First-principles data

Calculations on B₃NaO₅ (space group Cc) (without spin polarization) with DFT-PBE yield a V/N of 11 Å³/atom. When B3NaO5 (P21/c) is measured, the volume is 11.12 Å³/atom (diffraction).
With a learned potential, on a structure that the potential relaxed and DFT didn't, we obtain for Cs₃GeNiO₅ (space group C2/m) a volume of the MLFF-optimized structure without DFT optimization of 22.36 Å³/atom, a MLIP formation energy (MLIP-relaxed structure, no DFT relaxation) of -1.704 eV atom⁻¹ and a ML-potential decomposition energy (negative if stable, structure relaxed by the potential and not by DFT) of 38 meV/atom.
With PBEsol+DMFT at 600 K with a fixed double counting, we obtain for CoHNi₃ (space group Pm-3m) (double counting: fixed, kelvin: 600) a magnetic-ion share of the DMFT DOS at the gap edge where that share is smaller (0 if gapless or if a wide band sets the gap) of 0.0 % and an average long-lived magnetic moment of the Co atoms from DMFT of 1.6 μ_B.
Calculations on C₄Ta₂TiV (space group I4/mmm) with DFT (r2SCAN) yield a magnetic moment of 0.0 Bohr magnetons per atom.
With HSEsol, we obtain for AuLi₂P (space group P6₃/mmc) a magnetic moment of 0.0 Bohr magnetons per atom.
With DFT (r2SCAN), we obtain for BH₄Li (space group Cmc2₁) a V/N of 9 Å³/atom.
Calculations on C₂PTaV₂ (space group P6₃/mmc) (without spin polarization) with DFT (r2SCAN) yield a density of 8.43 g/cm³, an atomisation energy per atom of 6.71 eV atom⁻¹ and a DOS at E_F of 0.70 per eV per atom.
With hybrid DFT (HSE06), we obtain for CdTe a theoretical energy gap of 1.6 eV. Measurements on it find a band gap of 1.45 eV (bulk).